When RuNbN2 (P-6m2) is calculated with AM05, the electronic density of states near the Fermi level (within about 0.2 eV) is 0.898 states/eV per atom and the ⟨vF⟩ is 2.580 10⁵ m/s.

We ran DFT-r2SCAN on Au (Fm-3m) and found that its electronic density of states near the Fermi level (within about 0.2 eV) is 0.270 states/eV per atom, its ⟨vF⟩ is 14.27 10⁵ m/s, its ħω_p (directional average) is 9.144 eV and its direction-averaged ρλ is 8.504 10⁻¹⁶ Ω m². Experimentally, it has a plasma energy of 8.89 eV (Drude fit to optical data).

When CoAuAl2 (Fm-3m) is calculated with DFT-PBE, the electronic density of states near the Fermi level (within about 0.2 eV) is 0.633 states/eV per atom and the ⟨vF⟩ is 4.929 10⁵ m/s.

When AgAl3 (Pm-3m) is calculated with DFT-r2SCAN, the electronic density of states near the Fermi level (within about 0.2 eV) is 0.326 states/eV per atom and the ⟨vF⟩ is 13.49 10⁵ m/s.

When L12 TiZn3 (Pm-3m) is calculated with DFT-PBEsol, the electronic density of states near the Fermi level (within about 0.2 eV) is 0.767 states/eV per atom, the ⟨vF⟩ is 3.661 10⁵ m/s, the G_Hill is 49.81 GPa, the aggregate Young's modulus Y (VRH) is 130.6 GPa, the C11 is 143.8 GPa and the C12 is 100.5 GPa.

We ran DFT (LDA) on ZrC2 (P6/mmm) (same cell size and shape as ZrB2) and found that its electronic density of states near the Fermi level (within about 0.2 eV) is 0.309 states/eV per atom and its ⟨vF⟩ is 8.222 10⁵ m/s.

When TaTiC2 (P-4m2) (same cell size and shape as TaSiC2) is calculated with DFT-PBE, the electronic density of states near the Fermi level (within about 0.2 eV) is 0.345 states/eV per atom and the ⟨vF⟩ is 5.533 10⁵ m/s.

We ran DFT-PBE on NiAgCu2 (P4/mmm) and found that its electronic density of states near the Fermi level (within about 0.2 eV) is 0.499 states/eV per atom and its ⟨vF⟩ is 4.893 10⁵ m/s.

We ran DFT-PBEsol on VB (vanadium monoboride) (Cmcm) (same cell size and shape as MoB) and found that its electronic density of states near the Fermi level (within about 0.2 eV) is 0.376 states/eV per atom, its ⟨vF⟩ is 3.360 10⁵ m/s, its ħω_p (directional average) is 3.737 eV and its direction-averaged ρλ is 13.59 10⁻¹⁶ Ω m².

When face-centered tetragonal indium is calculated with PBE+D4, the electronic density of states near the Fermi level (within about 0.2 eV) is 0.454 states/eV per atom, the ⟨vF⟩ is 14.89 10⁵ m/s, the ħω_p (directional average) is 10.54 eV, the in-plane Drude plasma frequency is 10.71 eV, the unscreened plasma frequency along c is 10.19 eV and the direction-averaged ρλ is 7.103 10⁻¹⁶ Ω m². As measured, it has a plasma energy of 10.9 eV (unrestricted Drude plus two-Lorentz fit).

We ran DFT-r2SCAN on Nb (Im-3m) and found that its electronic density of states near the Fermi level (within about 0.2 eV) is 1.447 states/eV per atom, its ⟨vF⟩ is 5.857 10⁵ m/s, its ħω_p (directional average) is 9.284 eV and its direction-averaged ρλ is 3.945 10⁻¹⁶ Ω m². As measured, it has a plasma energy of 7.91 eV (from infrared Drude fit, optical) and a product of resistivity and mean free path of 3.72 10⁻¹⁶ Ω m² (the material constant of Mayadas et al.).

When L11 PtCu (R-3m) ((0001) plane strained biaxially by +1%) is calculated with DFT-r2SCAN (remark: doubtful), the electronic density of states near the Fermi level (within about 0.2 eV) is 0.407 states/eV per atom.

When NiAs-type PdBi (same cell size and shape as PdTe) is calculated with WC, the electronic density of states near the Fermi level (within about 0.2 eV) is 0.435 states/eV per atom and the ⟨vF⟩ is 8.801 10⁵ m/s.

When NaAg2 (Fd-3m) ((001) biaxial strain, ε∥ = +1.5%, ε⊥ = 0) is calculated with DFT-r2SCAN, the electronic density of states near the Fermi level (within about 0.2 eV) is 0.276 states/eV per atom, the ħω_p (directional average) is 6.125 eV, the in-plane Drude plasma frequency is 6.134 eV, the unscreened plasma frequency along c is 6.107 eV, the direction-averaged ρλ is 13.64 10⁻¹⁶ Ω m² and the (ρλ)_ab is 13.55 10⁻¹⁶ Ω m².

We ran DFT-r2SCAN on rock-salt niobium carbide (Fm-3m) and found that its electronic density of states near the Fermi level (within about 0.2 eV) is 0.351 states/eV per atom and its ⟨vF⟩ is 8.425 10⁵ m/s.

When Mg3N (P6322) is calculated with DFT-PBE, the electronic density of states near the Fermi level (within about 0.2 eV) is 0.414 states/eV per atom.